Calculated properties

When a (110)-oriented surface of Ti3ZrN4 in P4/mmm, #123 (10.8 Å slab) is calculated with DFT (PBE), the E_vac − EF is 2.47 eV.
When fcc iridium in Fm-3m, #225 is calculated with r2SCAN meta-GGA, the atomic volume is 14.3 Å^3/atom. Experiment gives it a volume of 14.15 Å³/atom (diffraction).
When a sheet of 2H-WTe2 in P63/mmc (1 layer) is calculated with LDA (VWN), the calculated E_gap is 1.09 eV. Experiment gives WTe2 (Pmn21) a band gap of 0.07 eV (nanostructure, 1 layer, micro-focus laser ARPES at 30-40 K).
We ran r2SCAN meta-GGA on an arsenic dopant on a tellurium site (site 2 of 6) in Zn5CdTe6 in P1, #1 (sublattice concentration 1/12) and found that its length of lattice vector a is 4.315 angstrom, its unit-cell edge length b is 7.529 angstrom, its unit-cell edge length c is 11.55 angstrom, its mean dopant–neighbour distance over the 4 closest atoms is 2.421 angstrom and its relative change in volume per atom is -2.271 %.
When niobium diphosphide in C2/m, #12 is calculated with DFT (PBEsol), the atomic volume is 15.6 Å^3/atom.
When In7P5As2 in R3m, #160 is calculated with DFT (PBE), the formation energy is -0.23 eV atom⁻¹.
We ran r2SCAN meta-GGA on AgCl in F-43m and found that its atomic volume is 26.8 Å^3/atom. In experiments on AgCl (Fm-3m), the volume is 21.33 Å³/atom (diffraction).
When a (110)-oriented surface of MgAgAs-type PtTiGe (8.4 Å slab) is calculated with DFT (PBEsol), the avg. NN distance rNN is 2.500 angstrom, the separation of the film's two opposite outermost atomic planes is 6.326 angstrom and the smallest interatomic separation is 2.474 angstrom.
We ran DFT (PBEsol) on a (100) film of WGeSi (about 8 Å thick) and found that its E_vac − EF is 4.93 eV.
When a (010)-oriented surface of InAl2AsBi2 in Cm, #8 (8.9 Å slab) is calculated with DFT (PBEsol), the ionization potential (IP) is 4.40 eV.
We ran PBE+D3(BJ) on hafnium trisulfide in P21/m, #11 (remark: doubtful) and found that its average electronic part of the relative permittivity is 7.764 and its directionally averaged long-wavelength refractive index is 2.787.
We ran DFT (PBE) on a neutral magnesium-on-cobalt antisite defect in CoMg2O4 in Fd-3m, #227 (28-atom supercell) and found that its average outward movement of the atoms coordinating the defect site is 0.148 angstrom and its greatest distance moved by any host atom is 0.154 angstrom.
We ran r2SCAN meta-GGA on a (010)-oriented surface of LiNa5C6 in Imm2, #44 (12.1 Å slab) and found that its ionization potential (IP) is 4.89 eV.
When SnSi2N4 in P21/m, #11 is calculated with HSEsol, the calculated largest Eg near the Fermi energy is 3.632 eV and the calculated energy of the lowest unoccupied state relative to the highest occupied state is 3.632 eV.
When a (010)-oriented surface of tantalum pentoxide in Pmmn, #59 (19.7 Å slab) is calculated with DFT-LDA, the ionization potential (IP) is 5.81 eV.
We ran r2SCAN meta-GGA on the (010) surface of YCN in C2/m (7.4 Å film) and found that its electron affinity is 2.45 eV.